Simulation summary

Calculations on CdPt₄Th₅ (P4/m, tetragonal) with hybrid DFT (HSE06) yield a B (HSE06) of 115 GPa, a shear modulus calculated with the HSE06 hybrid functional of 22 GPa and a Young's modulus calculated with HSE06 of 62 GPa.

Calculations on orthorhombic-I HfO₂ (Pbca, orthorhombic) with hybrid DFT (HSE06) yield a B (HSE06) of 241 GPa, a shear modulus calculated with the HSE06 hybrid functional of 126 GPa and a Young's modulus calculated with HSE06 of 321 GPa. As measured, it has a bulk modulus of 220 GPa (at room temperature, by x-ray diffraction under pressure). As measured, HfO2 (P21/c) has a shear modulus of 109.2 GPa (powder, sonic resonance at room temperature). As measured, HfO2 (phase not stated) has a Young's modulus of 220 GPa.

Calculations on GaO (Pbca, orthorhombic) with hybrid DFT (HSE06) yield a B (HSE06) of 87 GPa, a shear modulus calculated with the HSE06 hybrid functional of 50 GPa and a Young's modulus calculated with HSE06 of 125 GPa.

Calculations on CaCd7Al4As4S8 (R3m) with hybrid DFT (HSE06) yield a B (HSE06) of 62 GPa, a shear modulus calculated with the HSE06 hybrid functional of 22 GPa and a Young's modulus calculated with HSE06 of 58 GPa.

Calculations on DyPtAu (P-62m) with hybrid DFT (HSE06) yield a B (HSE06) of 122 GPa, a shear modulus calculated with the HSE06 hybrid functional of 34 GPa and a Young's modulus calculated with HSE06 of 93 GPa.

Calculations on As₃Rh₄ (Pnma, orthorhombic) with hybrid DFT (HSE06) yield a B (HSE06) of 198 GPa, a shear modulus calculated with the HSE06 hybrid functional of 70 GPa and a Young's modulus calculated with HSE06 of 188 GPa.

With hybrid DFT (HSE06), we obtain for BNbO₄ (I4₁/amd, tetragonal) a B (HSE06) of 286 GPa, a shear modulus calculated with the HSE06 hybrid functional of 162 GPa and a Young's modulus calculated with HSE06 of 409 GPa.

Calculations on B₆CeReRu (Imm2, orthorhombic) with hybrid DFT (HSE06) yield a B (HSE06) of 281 GPa, a shear modulus calculated with the HSE06 hybrid functional of 162 GPa and a Young's modulus calculated with HSE06 of 409 GPa.

With HSE06+D3, we obtain for SSe₂Tl₆ (R3̄, rhombohedral) a B (HSE06) of 24 GPa, a shear modulus calculated with the HSE06 hybrid functional of 12 GPa, a Young's modulus calculated with HSE06 of 31 GPa, an average elastic wave velocity vm of 1.3 km/s and a G_min of 4.1 GPa.

Calculations on RbBC7 (P-6m2) with hybrid DFT (HSE06) yield a B (HSE06) of 103 GPa, a shear modulus calculated with the HSE06 hybrid functional of 63 GPa and a Young's modulus calculated with HSE06 of 158 GPa.

With hybrid DFT (HSE06), we obtain for B₄OsZr₃ (Pmmm, orthorhombic) a B (HSE06) of 247 GPa, a shear modulus calculated with the HSE06 hybrid functional of 203 GPa and a Young's modulus calculated with HSE06 of 478 GPa.

Calculations on ordered Hg₀.₅Cd₀.₅O (R3̄m, rhombohedral) with hybrid DFT (HSE06) yield a B (HSE06) of 88 GPa, a shear modulus calculated with the HSE06 hybrid functional of 15 GPa and a Young's modulus calculated with HSE06 of 43 GPa.

With hybrid DFT (HSE06), we obtain for O₁₂RbW₄ (Im3̄m, cubic) a B (HSE06) of 258 GPa, a shear modulus calculated with the HSE06 hybrid functional of 151 GPa and a Young's modulus calculated with HSE06 of 378 GPa.

Calculations on CMo (I4₁md, tetragonal) with hybrid DFT (HSE06) yield a B (HSE06) of 396 GPa, a shear modulus calculated with the HSE06 hybrid functional of 289 GPa and a Young's modulus calculated with HSE06 of 697 GPa.

With hybrid DFT (HSE06), we obtain for AlAsCd₂S₂ (R3m, rhombohedral) a B (HSE06) of 64 GPa, a shear modulus calculated with the HSE06 hybrid functional of 25 GPa and a Young's modulus calculated with HSE06 of 67 GPa.

Calculations on Cu₂O₇P₂ (P1̄, triclinic) with HSE06+D3 yield a B (HSE06) of 69 GPa, a shear modulus calculated with the HSE06 hybrid functional of 35 GPa and a Young's modulus calculated with HSE06 of 90 GPa.